Computed values

Within PBEsol+DMFT, ZrTiVN₄ (space group Cmc2₁) is found to have a theoretical bandgap of 0.00 eV. Within BLYP, Ag at the Rh position (site 1 of 2) in La₈Rh₅Co (space group I4̄) (1 in 10) is found to have a density of states within about 0.4 eV of the Fermi energy of 0.655 states/eV per atom. Within PBEsol+DMFT, P at the Se position (next to 2 Hf and 1 V) in Hf₂ZrV₂Se₁₀ (space group C2/m) (5% P) is found to have a max. long-lived d moment (PM state) of 1.246 μ_B and a max. instantaneous d moment of 2.073 μ_B. Within r²SCAN, a (112̄0)-oriented surface of ordered ZnS₀.₂₅Se₀.₇₅ (space group P3m1) (9.8 Å film) is found to have a theoretical Eg^dir of 2.632 eV. The (10-10) surface of Pb4S2SeTe (space group R-3m) (5.0 Å film) was studied in HSE12, where its EA equals 3.66 eV. Within optB88-vdW, CsRbSrSn2S4 (space group Cm) (remark: doubtful: it includes the strain energy of another functional's geometry) is found to have an energy of mixing ΔE_mix (reference states: Cs₂SrSn₂S₄ and Rb₂SrSn₂S₄, both in space group C2/m) of 2.347 meV atom⁻¹. Within r²SCAN, AgAuSb2Te2 (space group Cm) is found to have a volume per atom of 28.7 A^3/atom. YRuCo2Ga4 (space group R-3m) was studied in GGA-PBEsol, where its density of states within about 0.2 eV of the Fermi energy equals 0.540 states/eV per atom. Within HSEsol+SOC, SrLiSn (space group P6̄m2) is found to have a theoretical bandgap of 0.00 eV. The (110) surface of Ag2ZnGeS4 (space group Pmn21) (10.2 Å film) was studied in HSE03 (remark: doubtful: it includes the strain energy of another functional's geometry), where its specific surface energy equals 0.19 J/m^2. A (100)-oriented surface of Pt₄Cu₅ (space group I4/mmm) (3.9 Å film) was studied in HSE (remark: doubtful: it includes the strain energy of another functional's geometry), where its specific surface energy equals 1.84 J/m^2. Within GGA-PBEsol, a (110) film of Pb3SnSe4 (about 12 Å thick ({100} on the underlying cubic axes), with Cd for the outermost Sn) is found to have an EA of 3.79 eV. Within DFT-LDA, the (110) surface of Ti3Mo2Pt (space group P4/mmm) (6.7 Å film) (remark: doubtful: it includes the strain energy of another functional's geometry) is found to have a specific surface energy of 2.66 J/m^2. Within GGA-PBEsol, the (110) surface of Ru2RhPt (space group P4mm) (3.8 Å film) is found to have an electron work function of 5.32 eV. Within GGA-PBEsol, AuAlS₂ (space group C2/c) is found to have a transverse acoustic velocity vT in polycrystalline form of 2.420 km/s and a Debye temperature from elastic constants of 304.0 K. A neutral Mg-on-Ti antisite in MgTiCu₄ (space group P4/mmm) (24-atom cell, from the pure elements) was studied in PET-OMat-S (machine-learned potential), where its E_f equals 0.21 eV. In substituting for Cu (site 1 of 2) in kesterite Cu2ZnSnSe4 (space group I-4) (1 in 8) was studied in GGA-PBEsol, where its theoretical energy gap between occupied and unoccupied states equals 0.000 eV. Sb at the Se position in SrCuSeF (space group P4/nmm) (1 in 8) was studied in r²SCAN, where its lattice parameter a equals 4.068 Å, its cell parameter along the c axis equals 8.947 Å, its mean distance between the dopant and its 4 nearest neighbours equals 2.556 Å and its per-atom volume change ΔV/V0 equals 2.049 %. Within r²SCAN, a (001) film of Y6Ru5Ag (about 7 Å thick ({110} on the underlying cubic axes), with Os for the outermost Ru) is found to have a theoretical bandgap of 0.00 eV. The (100) surface of Fe2NiGa (space group I4/mmm) (3.5 Å film) was studied in BEEF-vdW (remark: doubtful: it includes the strain energy of another functional's geometry), where its specific surface energy equals 1.88 J/m^2. 2H-WSe₂ (space group P6₃/mmc) was studied in GFN1-xTB (tight binding), where its hole effective mass (harmonic mean over directions) equals 1.083 m_e. When WSe2 (single layer, P63/mmc) is measured, the hole mass is 0.54 m_e (monolayer, film, ARPES). The (100) surface of PtPd5 (space group C2/m) (9.0 Å film) was studied in HSE (remark: doubtful: it includes the strain energy of another functional's geometry), where its specific surface energy equals 1.38 J/m^2. ordered BaMg₀.₇₅Cd₀.₂₅ (space group Im3̄m) was studied in GGA-PBEsol, where its bulk modulus B equals 19 GPa. The (100) surface of Hg2Zn3Te5 (space group I-4m2) (4.4 Å film) was studied in DFT-LDA (remark: doubtful: it includes the strain energy of another functional's geometry), where its specific surface energy equals 0.39 J/m^2.